Q: What does BLYP give for intermetallic Pd$_{5}$Al in Pmmn (remark: doubtful: it includes the strain energy of another functional's geometry)?
A: The formation energy is -0.4 eV/atom.

Task: estimate the r2SCAN result for wurtz-stannite AgCd$_{2}$GaS$_{4}$ (-4.5% (001) biaxial strain).
Answer: hole mass (harmonic mean over directions) 0.489 m_e, energy relative to the unstrained cell 30.71 meV/atom and mean in-plane stress, positive in tension -4.517 GPa

Task: estimate the PBEsol result for InGa$_{4}$P$_{2}$As$_{3}$ in Imm2.
Answer: electron effective mass 0.04 m_e

Task: estimate the MACE-MPA-0 (machine-learned potential) result for intermetallic Nb$_{15}$Cr in Cmmm.
Answer: lowest optical phonon at the zone centre (negative if imaginary) 66.99 cm⁻¹

Q: What does r2SCAN give for WC-type ZrTe (under uniaxial strain of +2.4% in the [11$\bar{2}$0] direction)?
A: The mean transverse strain is -0.680 %.

Task: estimate the r2SCAN result for Cs3RbK2Sb2 in P3m1.
Answer: volume 50 Å³/atom

Task: estimate the r2SCAN result for intermetallic MnAgCuAl in F$\bar{4}$3m.
Answer: density of states within about 0.2 eV of the Fermi level 0.335 states/eV per atom, mean Fermi velocity 8.360 10⁵ m/s, spin polarisation near the Fermi level -20.97 % and largest spin moment on one atom 3.879 μB

Task: estimate the PET-OMat-S (machine-learned potential) result for the titanium tantalum niobium nitride TiTaNbN$_{3}$ in P3m1.
Answer: lowest optical phonon at the zone centre (negative if imaginary) 94.15 cm⁻¹

Task: estimate the PBEsol result for Heusler TiCu$_{2}$Al ((111)-plane biaxial strain: +2.4%, cell clamped out of plane).
Answer: density of states within about 0.2 eV of the Fermi level 0.448 states/eV per atom, mean Fermi velocity 4.761 10⁵ m/s, energy relative to the unstrained cell 15.40 meV/atom and mean in-plane stress, positive in tension 7.840 GPa

Q: What does PBEsol give for the scandium bismuth antimonide Sc$_{2}$BiSb in P6$_{3}$/mmc?
A: The volume is 26 Å³/atom.

Q: What does LDA give for H$_{2}$TeAsF$_{5}$ in P2$_{1}$ (remark: doubtful)?
A: The hole mass (harmonic mean over directions) is 1.733 m_e.

Task: estimate the GLLB-SC result for SnO2 in P42/mnm (on the lattice of TiO2).
Answer: calculated smallest direct gap 5.457 eV
As measured, unstrained SnO2 (rutile, P42/mnm) has a band gap of 3.8 eV (powder, UV-vis-NIR diffuse reflectance).

Task: estimate the GW (G0W0 from PBE) result for rhombohedral BaTiO$_{3}$ in R3m.
Answer: calculated band gap 4.1 eV
When BaTiO3 (tetragonal, P4mm) is measured, the band gap is 3.3 eV.

Q: What does r2SCAN give for the vanadium manganese tin silicide V$_{2}$MnSn$_{5}$Si in C2 ((001)-plane biaxial strain: +3.6%, cell clamped out of plane)?
A: The mean distance to the nearest neighbour is 2.709 Å, the shortest distance from Mn to its first shell of neighbours is 2.493 Å and the longest distance from Mn to its first shell of neighbours is 3.260 Å.

Task: estimate the HSE06+D3 result for C$_{20}$H$_{16}$ in P$\bar{1}$ (pressure: 1.5 GPa).
Answer: volume 8 Å³/atom
When C20H16 (P-1) at ambient pressure is measured, the volume is 9.36 Å³/atom (143 K, diffraction).

Task: estimate the PET-OMAD-S (machine-learned potential) result for Ca2Ir4ZnSi3 in P-4m2 (remark: without LO-TO splitting).
Answer: highest zone-center phonon 449 cm-1